First-principles data

* TbGdNi2B8 [I4/mmm, #139]: PBE+U lattice constant a 7.560 Å, lattice constant c 8.543 Å
* Mg2Zn3S4Se [R3m]: GGA-PBEsol lattice constant a 3.911 Å, lattice constant c 47.95 Å, density 3.544 g/cm³, mean distance to the nearest neighbour 2.354 Å
* In7GaAs6Sb2 [Pm]: GGA-PBEsol lattice constant a 10.64 Å, lattice constant b 4.345 Å, lattice constant c 10.66 Å, density 5.603 g/cm³, mean distance to the nearest neighbour 2.619 Å, β of the conventional cell 109.5 °
* Hf2ZrSe3Te3 [P3m1, #156], under biaxial strain of +0.5% in the (0001) plane: PBE+D3(BJ) lattice constant a 3.819 Å, lattice constant c 19.08 Å, density 7.358 g/cm³, mean distance to the nearest neighbour 2.743 Å, shortest distance from Te to its first shell of neighbours 2.886 Å, longest distance from Te to its first shell of neighbours 2.905 Å
* Hf5CN4 [R-3m, #166]: GGA-PBEsol lattice constant a 3.201 Å, lattice constant c 39.08 Å, density 13.80 g/cm³, mean distance to the nearest neighbour 2.251 Å
* B2 CsAu, under 2 GPa pressure: r²SCAN lattice constant a 4.129 Å, density 7.780 g/cm³, mean distance to the nearest neighbour 3.576 Å, shortest distance from Cs to its first shell of neighbours 3.576 Å, longest distance from Cs to its first shell of neighbours 3.576 Å, change in volume -10.26 % [measured: CsAu (CsCl type, Pm-3m) at ambient pressure: density 7.065 g/cm³; CsAu (Pm-3m) at ambient pressure: a = 4.263 Å (X-ray diffraction)]
* orthorhombic-II HfO2, under 4.5 GPa pressure: GGA-PBE lattice constant a 5.531 Å, lattice constant b 3.303 Å, lattice constant c 6.461 Å, density 11.84 g/cm³, mean distance to the nearest neighbour 2.136 Å, shortest distance from O to its first shell of neighbours 2.124 Å [measured: HfO2 (tetragonal, P42/nmc) at ambient pressure: density 10 g/cm³]
* YSc4N5 [R-3m, #166], under uniaxial strain of -1% in the [0001] direction: GGA-PBEsol lattice constant a 3.225 Å, lattice constant c 39.02 Å, density 4.800 g/cm³, mean distance to the nearest neighbour 2.262 Å, shortest distance from Y to its first shell of neighbours 2.350 Å, longest distance from Y to its first shell of neighbours 2.350 Å
* NaYFe6O8 [R-3, #148]: PBE+U lattice constant a 8.198 Å, lattice constant c 9.997 Å
* ordered Mg0.2Cd0.4Zn0.4O [R3m, #160]: GGA-PBE lattice constant a 3.388 Å, lattice constant c 42.52 Å, density 5.422 g/cm³, mean distance to the nearest neighbour 2.032 Å
* cinnabar-type HgSe [P3121]: GGA-PBEsol lattice constant a 4.263 Å, lattice constant c 9.688 Å, density 9.135 g/cm³, mean distance to the nearest neighbour 2.550 Å [measured: HgSe (tiemannite, F-43m): density 8.239 g/cm³ (calculated from X-ray cell)]
* AgBiNb2O7 [I-4m2, #119], under 2.5 GPa pressure: GGA-PBEsol lattice constant a 3.853 Å, lattice constant c 20.84 Å, density 6.600 g/cm³, mean distance to the nearest neighbour 2.016 Å, mean distance from the Bi site to its 12 nearest neighbours 2.670 Å
* ordered Sb2S0.5Te2.5 [Pm, #6], under uniaxial strain of -3% in the [001] direction: PBE+D3(BJ) lattice constant a 7.317 Å, lattice constant b 4.258 Å, lattice constant c 9.866 Å, density 6.422 g/cm³, mean distance to the nearest neighbour 2.909 Å, shortest distance from Te to its first shell of neighbours 2.971 Å
* Al3B4N6P [Imm2]: GGA-PBE lattice constant a 2.764 Å, lattice constant b 2.872 Å, lattice constant c 30.33 Å, density 3.299 g/cm³, mean distance to the nearest neighbour 1.712 Å, shortest distance from B to its first shell of neighbours 1.625 Å
* ordered PbZr0.5Ti0.5O3 [I4mm, #107]: GGA-PBEsol lattice constant a 5.661 Å, lattice constant c 8.309 Å, density 8.100 g/cm³, mean distance to the nearest neighbour 2.045 Å, shortest distance from Zr to its first shell of neighbours 1.934 Å, longest distance from Zr to its first shell of neighbours 2.350 Å
* Cu2MgSiS4 [P-3m1, #164]: GGA-PBE lattice constant a 3.589 Å, lattice constant c 13.91 Å, density 3.294 g/cm³, mean distance to the nearest neighbour 2.209 Å [measured: Cu2MgSiS4 (phase not stated): density 3.392 g/cm³ (X-ray density, orthorhombic)]
* PbSiSb2 [R3m]: rev-vdW-DF2 lattice constant a 4.160 Å, lattice constant c 28.12 Å, density 5.660 g/cm³, mean distance to the nearest neighbour 2.700 Å, shortest distance from Pb to its first shell of neighbours 2.949 Å, longest distance from Pb to its first shell of neighbours 2.949 Å
* LuErCo2C4 [Pmc21]: GGA-PBE lattice constant a 4.417 Å, lattice constant b 6.458 Å, lattice constant c 5.801 Å
* Zr2CN [P-3m1]: r²SCAN lattice constant a 3.294 Å, lattice constant c 16.09 Å, density 6.869 g/cm³, mean distance to the nearest neighbour 2.303 Å
* W2MoReSe8 [P3m1], +1% uniaxial strain along [1-100]: PBE+D3(BJ) lattice constant a 3.297 Å, lattice constant c 25.30 Å, density 8.985 g/cm³, mean distance to the nearest neighbour 2.528 Å, shortest distance from Se to its first shell of neighbours 2.515 Å, longest distance from Se to its first shell of neighbours 2.541 Å
* CoAuSi4 [R-3m, #166], under biaxial strain of +0.8% in the (10-10) plane: GGA-PBE lattice constant a 3.896 Å, lattice constant c 21.02 Å, density 6.586 g/cm³, mean distance to the nearest neighbour 2.360 Å, shortest distance from Co to its first shell of neighbours 2.290 Å, longest distance from Co to its first shell of neighbours 2.379 Å
* ordered W0.5Mo0.5O3 [Pmm2, #25]: GGA-PBE lattice constant a 3.779 Å, lattice constant b 7.507 Å, lattice constant c 4.066 Å, density 5.410 g/cm³, mean distance to the nearest neighbour 1.814 Å, shortest distance from W to its first shell of neighbours 1.745 Å
* ordered Na0.5Li0.5NbSe3 [R32, #155]: GGA-PBE lattice constant a 6.934 Å, lattice constant c 17.09 Å, density 4.828 g/cm³, mean distance to the nearest neighbour 2.584 Å
* YLuSi2O7 [C2/m, #12], under biaxial strain of -0.5% in the (100) plane: r²SCAN lattice constant a 10.51 Å, lattice constant b 8.867 Å, lattice constant c 6.796 Å, density 5.111 g/cm³, mean distance to the nearest neighbour 1.735 Å, shortest distance from Y to its first shell of neighbours 2.235 Å